Computed values

HSEsol run on D019 Ni₃In, -2.4% axial strain in the [0001] direction finished: calculated band gap = 0.00 eV [observed: unstrained Ni3In (P63/mmc): band gap = 0 eV (a metal, no gap)]